crystal & symmetry & system & method & remark & result & experimental value \\
\hline
ordered MoS0.75Se0.75Te0.5 & P3m1 & - & rev-vdW-DF2 & - & calculated largest gap near EF 0.304 eV; calculated electronic gap between occupied and empty levels 0.304 eV & - \\
IrNiSi2 & - & (010) film, about 12 Å thick (on the ordered crystal's own axes), with Co for the outermost Ir & GGA-PBE & - & D(E) averaged from about 0.2 eV below to about 0.2 eV above EF 0.468 states/eV per atom & - \\
TiSSe & P-3m1 & Br-on-S substitution, 1 in 8 & DFT-LDA & doubtful & D(E) averaged from about 0.4 eV below to about 0.4 eV above EF 0.463 states/eV per atom & - \\
WSSe & P-3m1 & two-dimensional structure, 1 layer & GLLB-SC & - & calculated smallest direct gap 2.437 eV & WSSe (alloy, P63/mmc): optical gap 1.77 eV (1 layer, micro-photoluminescence peak) \\
(100)-oriented CaYAgGe surface & C2/m & 16.6 Å film & GGA-PBE & - & average distance from each atom to its closest neighbor 2.886 Å; vertical distance between the film's topmost and bottommost nuclei 14.19 Å; shortest nearest-neighbor distance 2.685 Å & - \\
perovskite KZnF3 & - & - & r2SCAN+D3(BJ) & - & ε∞ (isotropic average) 2.275; zero-frequency electronic refractive index (directional average) 1.508; birefringence Δn (ne − no) 0.000 & electronic permittivity 2.17 (single crystal, infrared reflectivity at room temperature), refractive index 1.53 (at 589 nm) \\
Ni2AlAs & Pmn2_1 & - & PET-OMat-S (machine-learned potential) & without LO-TO splitting & highest optical phonon frequency at Γ 338 cm⁻¹ & - \\
NbMo & P2/m & (100) surface, 6.5 Å film & r²SCAN & - & workfunction 3.8 eV & - \\
ullmannite-type PdSbTe & - & - & GGA-PBE & - & average volume per atom 24 Å³ per atom & volume 23.27 Å³/atom (diffraction) \\
(11-20)-oriented Al2NP surface & P3m1 & 3.4 Å film & DFT-LDA & - & calculated energy band gap 2.6 eV & - \\
ReRu3 & P6_3/mmc & - & rev-vdW-DF2 & - & D(E) averaged from about 0.4 eV below to about 0.4 eV above EF 0.729 states/eV per atom & - \\
(0001)-oriented corundum-type V2O3 surface & - & 9.6 Å film & GGA-PBE & doubtful & maximum spin magnetic moment on a single atom 1.778 μ_B & - \\
(001)-oriented ZrO2 surface & Pnma & 14.5 Å film & GGA-PBEsol & - & IP 6.2 eV & - \\
RhCoAl2 & P4/mmm & - & r²SCAN & - & D(E) averaged from about 0.4 eV below to about 0.4 eV above EF 0.259 states/eV per atom; spin polarisation of the electronic states near the Fermi level 40.44 %; maximum spin magnetic moment on a single atom 0.588 μ_B & - \\
Ga3Sc2AlP3N3 & Cm & - & MACE-MPA-0 (machine-learned potential) & - & Hill shear modulus 35.25 GPa; VRH Young's modulus 92.97 GPa; highest phonon frequency at q = 0 for the cell used in the calculation 516.8 cm⁻¹; E_mix (ref. Ga3Sc2AlN6 and Ga3Sc2AlP6, both P31m) 13.90 meV atom⁻¹; Poisson's ratio (Voigt–Reuss–Hill average) 0.319; polycrystalline longitudinal sound velocity 5.796 km s⁻¹ & - \\
(110)-oriented B2 NiAl surface & - & 6.1 Å film & DFT-LDA & - & workfunction 4.8 eV & work function 4.81 eV (CsCl structure (B2), (110) face, photoemission low-energy cutoff) \\
RhCuAl2 & P4/mmm & - & GGA-PBEsol & - & average volume per atom 13 Å³ per atom & - \\
Sr3ZrSn2O9 & Cmmm & - & GGA-PBEsol & doubtful & hole effective mass mh* harmonically averaged over directions 1.118 m0 & - \\
(010)-oriented ordered Mo0.5W0.5Si2 surface & Cmmm & 11.7 Å film & optB86b-vdW & - & D(E) averaged from about 0.2 eV below to about 0.2 eV above EF 0.386 states/eV per atom & - \\
In2ScAlO6 & P-6m2 & neutral Sc vacancy, 40-atom cell, from the pure elements & MACE-MPA-0+D3(BJ) (machine-learned potential) & - & ΔEf 12.4 eV & - \\
CoCu & C2/m & - & GGA-PBE & - & length of lattice vector a 8.317 Å; b 2.499 Å; cell parameter along the c axis 4.462 Å; calculated density 8.888 g/cm3; average distance from each atom to its closest neighbor 2.449 Å; interaxial angle β in the conventional cell 99.19 deg & - \\
SrCaSbI & P4/mmm & (110) surface, 6.6 Å film & PBE+D4 & - & electron affinity 3.0 eV & - \\
In4Te2SeS & Pm & - & PBE+D3(BJ) & - & hole effective mass mh* harmonically averaged over directions 0.190 m0 & - \\
Si2C & Imm2 & - & GGA-PBEsol & - & D(E) averaged from about 0.2 eV below to about 0.2 eV above EF 0.138 states/eV per atom & - \\
ordered YAl1.5In1.5N4 & R-3m & - & PW91 & - & hole effective mass mh* harmonically averaged over directions 0.718 m0 & - \\
rocksalt VC & - & - & GGA-PBEsol & - & ΔEf -0.5 eV/atom & formation enthalpy -100.9 kJ/mol (298 K) \\
(10-10)-oriented NiAs-type VP surface & - & 10.9 Å film & GGA-PBE & doubtful & net magnetic moment μ 0.2 μB per atom & - \\
fcc Cu & - & substitutional Ag dopant, 1 in 27 & GGA-PBEsol & - & D(E) averaged from about 0.4 eV below to about 0.4 eV above EF 0.284 states/eV per atom & - \\
α-BiFeO3 & - & Ni-on-Fe substitution, 1 in 6 & GGA-PBEsol & - & length of lattice vector a 5.525 Å; cell parameter along the c axis 13.52 Å; average nearest-neighbor distance at the 6-coordinate dopant site 2.021 Å; relative change in volume per atom -1.524 % & - \\
Sn3Si5 & P1 & - & GGA-PBEsol & - & length of lattice vector a 4.128 Å; b 7.151 Å; cell parameter along the c axis 7.155 Å; calculated density 4.135 g/cm3; average distance from each atom to its closest neighbor 2.442 Å; average distance d_avg from Sn to the 4 nearest atoms 2.614 Å & - \\
L12 Cu3Ag & Pm-3m & neutral Cu vacancy, 32-atom cell, Ag-rich & GGA-PBEsol & - & ΔEf 1.0 eV & - \\
YSc2InN4 & I-4m2 & neutral In vacancy defect, 32-atom cell & GGA-PBE & - & mean radial shift ⟨Δr⟩ of the defect's first neighbours (negative if inward) 0.110 Å; maximum displacement of a host atom from its unrelaxed position 0.115 Å & - \\